DFT results

- CsTlTe₅ (space group #63): r2SCAN+rVV10 bulk modulus K 18 GPa
- CsSb₂S₄ (space group #2): TASK theoretical E_g^dir − E_g (TASK) 0.35 eV
- La2Sc2O (space group P4/mmm), (111) surface: DFT-r2SCAN (remark: perhaps lowered by a distortion) surface energy 1.19 J m-2
- Ti₃GeC (space group #63): DFT-r2SCAN bulk modulus K 167 GPa
- Hf2Cd (space group I4/mmm), (103) surface: DFT-r2SCAN surface energy 1.66 J m-2
- Sr₆YSc(BO₃)₆(112̄0) (space group #148): DFT-r2SCAN (remark: perhaps lowered by a distortion) surface energy 1.01 J m-2
- TlNdTe₄ (space group #125): r2SCAN+rVV10 (remark: 4f moments left out) magnetization M 0.00 μB per atom
- TaNb2B6 (space group P6/mmm): r2SCAN+rVV10 plasma energy along the a direction 8.49 eV, plasma energy along the b direction 8.49 eV, Drude plasma frequency for E ∥ c 7.72 eV, ω_p (maximum over directions) 8.49 eV
- hübnerite (MnWO₄): DFT-r2SCAN E_form -2.30 eV per atom [experiment: formation enthalpy -1305 kJ/mol (monoclinic, 298 K)]
- Cu3TaTe4 (space group P-43m): r2SCAN+rVV10 E_form -0.29 eV per atom
- CaPt₂B (space group #180): DFT-r2SCAN ρ_calc 11.27 g/cc, signed distance to the hull of all other phases (positive above) -11 meV per atom, cohesive energy 5.77 eV per atom, density of states at the Fermi energy 0.41 per eV per atom
- LaY₇O₁₂(011) (space group #15): DFT-r2SCAN surface energy 1.00 J m-2
- AgZn₂GaSe₄ (space group #121): DFT-HSE06 κ_L along a at 300 K (HSE06, BTE) 3.67 W/m·K, HSE06 phonon thermal conductivity in the b direction at 300 K from Boltzmann transport theory 3.67 W/m·K, component of the lattice thermal conductivity tensor along c at 300 K (DFT-HSE06, BTE) 3.61 W/m·K, mean free path above which phonons carry half of the heat at 300 K (Boltzmann transport, HSE06) 94.2 nm, Tr(κ_L)/3 of the isotope-pure crystal at 300 K from the phonon Boltzmann equation with HSE06 3.69 W/m·K, four-phonon scattering fraction for heat-carrying phonons at 300 K (BTE, HSE06) 18.3 %
- Sc₃Si₂ (space group #127): DFT-r2SCAN ρ_calc 3.27 g/cc, signed distance to the hull of all other phases (positive above) 54 meV per atom, cohesive energy 5.05 eV per atom, density of states at the Fermi energy 0.75 per eV per atom
- LiBi (space group #225): r2SCAN+rVV10, with independent particles optical constant k of the film at 193 nm 1.74, 193 nm refractive index (RI) of the film 0.99
- α-cristobalite SiO2 (space group P41212): r2SCAN+rVV10 atomic volume 13.5 A^3/atom [experiment: volume 14.11 Å³/atom (10 K, diffraction)]
- TlIBr (space group #52): r2SCAN+rVV10 shear elastic modulus 4 GPa, Young's modulus (Y) 12 GPa
- Zr₃Cu₄Ga₄ (space group #71): linear response in r2SCAN EPC constant λ 0.28
- LaAu3In4 (space group P4/mmm): DFT-PBEsol E_form -0.47 eV per atom
- Zr₅Te₄(120) (space group #87): DFT-r2SCAN surface energy 0.63 J m-2
- ZrAsTe (space group #71): r2SCAN+D4 bulk modulus K 71 GPa
- SrFeSbO5 (space group C2/c): r2SCAN+U E_form -2.18 eV per atom
- ordered GeTe₀.₂₅Se₀.₇₅ (space group #31): DFT-HSE06 theoretical band-gap energy 0.88 eV
- Ag₂MgGeS₄ (space group #82): r2SCAN's bands fitted to HSE06's (with spin-orbit coupling) band gap used in the calculation (HSE06 with spin-orbit coupling) 2.45 eV
- Ca₃(AsO₄)₂ (space group #14): BSE on r2SCAN O K-edge linear dichroism 5.00 Mb, BSE depth of the lowest-energy O K-edge XAS peak below the CBM 2.1 eV
- Sc2Hf3N4 (space group C2/m): DFT-r2SCAN ω_log (r2SCAN) 27.3 meV, defect-free London length λ_L with the r2SCAN functional 56 nm, ξ_0 (clean limit, r2SCAN) 248 nm, relative spread of the superconducting gap Δ_k across the Fermi surface in r2SCAN 60 %, electron–phonon coupling constant times mean square phonon energy in r2SCAN 818 meV²
- CdSiAsP (space group #24): r2SCAN+rVV10 bulk modulus K 78 GPa
- TbNiGa(101) (space group #62), no spin: DFT-r2SCAN surface energy 1.15 J m-2
- GeTe (space group #62): HSE06 with spin-orbit coupling offset of the lowest direct bandgap above the fundamental bandgap (HSE06 hybrid functional with spin–orbit interaction) 0.18 eV, spin–orbit lowering of the HSE06 gap E_g 0.07 eV
- RhTe₆Br₃ (space group #167): derived from AMSET without the carriers' screening of phonons (r2SCAN's bands fitted to HSE06's, with spin-orbit coupling), and from the phonons' Boltzmann equation (r2SCAN+rVV10) maximum p-type thermoelectric figure of merit at 600 K (κ_L scaled from 300 K) 0.623
- Zn₂SnSe₄(101) (space group #121): DFT-r2SCAN IP 6.11 eV
- CuMn₂(PO₄)₂ (space group #2): r2SCAN+U bulk modulus K 88 GPa